Computed values

Task: estimate the PBEsol result for TiZr2NbO8 (space group Pmmm).
Answer: maximum local spin moment 0.261 μ_B

As measured, Sb2Se3 (orthorhombic, Pbnm setting, Pnma) has an ionisation energy of 5.13 eV ((100) face, XPS valence band edge and secondary electron cut-off).
Task: estimate the rev-vdW-DF2 result for a 2D sheet of orthorhombic Sb₂Se₃ (space group Pnma, #62) (2 layers).
Answer: valence band maximum below the vacuum level 5.22 eV

Task: estimate the HSE03 result for In_Pb in PbSnSe₂ (space group R-3m, #166) (1 in 7).
Answer: calculated widest band gap in the vicinity of the Fermi level 0.315 eV and calculated ε(lowest unoccupied) − ε(highest occupied) 0.000 eV

Task: estimate the PBE result for InAl₂ (space group P-3m1, #164).
Answer: cell volume per atom 20.4 Å³/atom

Q: What does SevenNet-0 (machine-learned potential) give for Hᵢ⁰ in HfZr₃O₈ (space group Pmm2, #25) (24-atom cell, from the pure elements)?
A: The formation energy E_f is 1.54 eV.

Q: What does r2SCAN give for IrRhCu₆ (space group P-6m2, #187)?
A: The electronic density of states near the Fermi level (within about 0.4 eV) is 0.780 states/eV per atom.

Q: What does PBE give for Siᵢ⁰ in Sn₃Ge₃Si₂ (space group P3m1, #156) (32-atom cell, from the pure elements)?
A: The formation energy E_f is 2.29 eV.

Task: estimate the revPBE+D3(BJ) result for As_Se in Se (space group P3₁21, #152) (1 in 27).
Answer: calculated ε(lowest unoccupied) − ε(highest occupied) 0.000 eV

Task: estimate the PBE result for the (1 0 0) face of W₂Mo (space group C2/m, #12) (14.3 Å film).
Answer: workfunction 4.04 eV

Task: estimate the PBEsol result for LaThIr₆B₄ (space group P6/mmm, #191).
Answer: θD from elastic constants 379.6 K

Task: estimate the optB88-vdW result for a neutral Mo-on-S antisite (next to 2 Mo and 1 Re) in Mo2VReS8 (space group Pmm2) (24-atom cell, from the pure elements).
Answer: formation energy E_f 3.08 eV

Q: What does PBE give for the (1 1 0) face of zinc-blende GaSb (space group F-43m, #216) (8.8 Å film)?
A: The surface energy γ is 0.45 J/m2.

Q: What does PBE+D3(BJ) give for Sn₂SiGeO₈ (space group C2, #5)?
A: The calculated bandgap is 2.61 eV.

Q: What does HSE03 give for MoAsF (space group R3m, #160)?
A: The calculated Eg^dir is 1.952 eV.

Q: What does PET-MAD-S 1.6 (machine-learned potential) give for wurtzite SiGe?
A: The G_VRH is 49.00 GPa, the modulus of elasticity (Hill average) is 122.1 GPa, the elastic stiffness constant C11 is 151.2 GPa, the elastic stiffness constant C12 is 52.68 GPa, the elastic stiffness constant C13 is 33.57 GPa and the elastic stiffness constant C33 is 179.7 GPa.

Task: estimate the PBE result for the (10-10) face of TiSiC₂ (space group P6₃mc, #186) (8.4 Å film).
Answer: valence band maximum below the vacuum level 5.02 eV

Measurements on Mg2GeSe4 (orthorhombic, Pnma) find a band gap of 2.02 eV (single crystal).
Q: What does HSE06+D3(BJ) give for Mg2GeSe4 (space group C2)?
A: The calculated bandgap is 2.43 eV.

Q: What does PBE give for the (001) surface of FeSb2 (space group Pnnm) (8.3 Å film)?
A: The mean nearest-neighbour distance is 2.523 Å, the vertical distance between the film's topmost and bottommost nuclei is 6.511 Å and the minimum distance between any two atoms is 2.469 Å.

Task: estimate the r2SCAN result for Bi₂SeS₂ (space group Pnma, #62).
Answer: cell volume per atom 27.1 Å³/atom

Task: estimate the r2SCAN result for La_Sr in SrSi₂ (space group P4₁32, #213) (1 in 16).
Answer: lattice parameter along the a axis 6.536 Å, average distance from the dopant site to its 8 nearest neighbors 3.258 Å and ΔV_atom/V_atom -0.238 %

Task: estimate the PW91 result for the (11-20) face of ZnSiN₂ (space group R3m, #160) (6.2 Å film).
Answer: E_vac − E_CBM 4.06 eV

Q: What does PBE give for a sheet of Si2Ge2H (with F for the outermost H)?
A: The E_vac − E_CBM is 6.63 eV.

Task: estimate the PBEsol result for Va_Sb⁰ (site 2 of 3) in BiSb₃Te₆ (space group Cm, #8) (30-atom cell, from the pure elements).
Answer: formation energy E_f 1.16 eV

Q: What does PBEsol give for NaAuSe (space group P6₃/mmc, #194)?
A: The calculated bandgap is 0.00 eV.

Q: What does r2SCAN+rVV10 give for a 2D sheet of TiCrI₆ (space group R3, #146) (2 layers)?
A: The magnetic moment is 0.50 μB/atom.

Q: What does PBEsol give for the (0 1 0) face of YSc₂AlN₄ (space group Cm, #8) (7.9 Å film)?
A: The valence band maximum below the vacuum level is 3.31 eV.

Task: estimate the PBE+D3(BJ) result for a (11-20) film of GaAlSbBi (about 9 Å thick (on the ordered crystal's own axes), with P for the outermost Bi).
Answer: valence band maximum below the vacuum level 4.77 eV

Task: estimate the PBEsol result for Va_Ni⁰ in Na₅NiSO₂ (space group P4/mmm, #123) (36-atom cell).
Answer: M_tot per cell 3.863 μ_B and maximum local spin moment 0.938 μ_B

Task: estimate the vdW-DF-C09 result for a film with its surfaces parallel to the (0001) planes of Mn₃Sn (about 8 Å thick, with Fe for the outermost Mn).
Answer: electronic density of states near the Fermi level (within about 0.2 eV) 0.985 states/eV per atom, spin polarisation of the electronic states near the Fermi level 12.06 % and maximum local spin moment 2.138 μ_B

Q: What does PBE give for the (10-10) surface of Li5Al4 (space group P-3m1) (7.7 Å film)?
A: The workfunction is 3.09 eV.

Q: What does PBE+D3(BJ) give for the (11-20) face of GaAlSb₂ (space group R3m, #160) (4.4 Å film)?
A: The valence band maximum below the vacuum level is 4.87 eV.

Q: What does PBEsol give for the (11-20) face of Hf₄CN₃ (space group R-3m, #166) (6.4 Å film)?
A: The mean nearest-neighbour distance is 2.142 Å, the vertical distance between the film's topmost and bottommost nuclei is 4.808 Å and the minimum distance between any two atoms is 2.112 Å.